DFT results

According to PET-OMat-S (machine-learned potential), Ir2CoZn (I-4m2) has a bulk modulus B_0 of 235 GPa.
According to PET-MAD-S 1.6 (machine-learned potential), Ta3W4 (I4/mmm) has a bulk modulus B_0 of 189 GPa.
At the PET-OMAD-S (machine-learned potential) level, Ta3V2C5 (C2/m) shows a bulk modulus B_0 of 278 GPa.
According to HSE12s, chalcopyrite zinc germanium phosphide (I-42d) has a bulk modulus B_0 of 84 GPa. In the lab, it shows a bulk modulus of 79 GPa (energy-dispersive x-ray diffraction in a diamond anvil cell).